Formula & Symmetry & Method & Result & expt. \\
\hline
Ti2Pt2SiGe & P-4m2 & PET-OMat-S (machine-learned potential) & cell volume per atom 17 Å³ per atom & - \\
Heusler FeCo2Ge & Fm-3m & DFT (PBE) & formation energy from the elements -0.2 eV per atom & formation enthalpy -46 kJ/mol (give or take 0.022, at 298 K, by direct synthesis calorimetry) \\